DFT results

LiO (space group P-62m)
functional: DFT-PBEsol
remark: without LO-TO splitting
highest zone-center phonon frequency: 899 cm-1
experiment: LiO (P63/mmc): highest zone-centre phonon 788 cm⁻¹ (powder, Raman)

Sc4GaB3O12 (space group P-1)
functional: DFT-PBEsol
shear modulus (Hill average): 27.14 GPa
Young's modulus (Hill average): 73.01 GPa
Poisson's ratio (Hill average): 0.345
longitudinal speed of sound in a polycrystal: 5.747 km/s
transverse speed of sound in a polycrystal: 2.796 km/s